Computed values

We ran WC on W2Cr3V in Amm2 and found that its density of states within about 0.4 eV of the Fermi energy is 0.579 states/eV per atom.

When ScCs2FrF6 in I4/m is calculated with DFT (r2SCAN), the static dielectric constant ε_0 is 9.2.

We ran BEEF-vdW on BeTlAlSe4 in I-4 and found that its elastic Debye temperature θ_D is 229.4 K.

When MAX-phase GaMn2C is calculated with DFT (r2SCAN) (remark: without LO-TO splitting), the highest Γ-point phonon frequency is 604 cm⁻¹.

When TiMo2 in Cmme is calculated with PET-OMat-S (machine-learned potential) (remark: without LO-TO splitting), the highest Γ-point phonon frequency is 240 cm⁻¹.

When NaScTe2 in R-3m is calculated with DFT-PBEsol, the electron effective mass m* is 0.56 m_e.

When HfSSe in P-3m1 is calculated with rVV10, the softest optical mode frequency at q = 0 (negative if unstable) is 21.80 cm⁻¹.

We ran optB88-vdW on BaMg5P4 in P-3m1 and found that its elastic Debye temperature θ_D is 402.4 K.

We ran DFT (r2SCAN) on Li2ZnGeSe4 in Pc and found that its E_f is -0.91 eV per atom.

As measured, Mg3NSb (Pm-3m) has a smallest direct gap of 1.3 eV (film, 295 K, optical absorption onset). When Mg3NSb in Pm-3m (at 4 gigapascals) is calculated with DFT (r2SCAN), the theoretical E_g^dir is 1.286 eV.

When Hf2InO in R3m is calculated with DFT-PBEsol (remark: without LO-TO splitting), the highest Γ-point phonon frequency is 442 cm⁻¹.

When Li2TiF6 (lithium hexafluorotitanate) in P-31m is calculated with rev-vdW-DF2, the harmonic average of the effective mass of holes over crystal directions is 2.160 m_e.